Calculated properties

Calculations on La<sub>2</sub>ZrO<sub>5</sub> (Pnma) with an estimate of Ce³⁺'s light (PBEsol ΔSCF and a learned potential's force constants, scaled to measurement) yield an estimated Ce³⁺ 5d→4f emission energy of 1.88 eV. With r2SCAN meta-GGA, we obtain for Hf9TiSnO21 (P-1) a formation energy of -3.58 eV/atom. Calculations on a (211) slab of Sr<sub>3</sub>NTe (Pm-3m) with DFT (PBEsol) yield a specific surface energy of 0.33 J m-2. With r2SCAN meta-GGA, we obtain for HgHfSe<sub>2</sub> (P-3m1) an ε<sub>elec</sub> from r2SCAN of 9.60.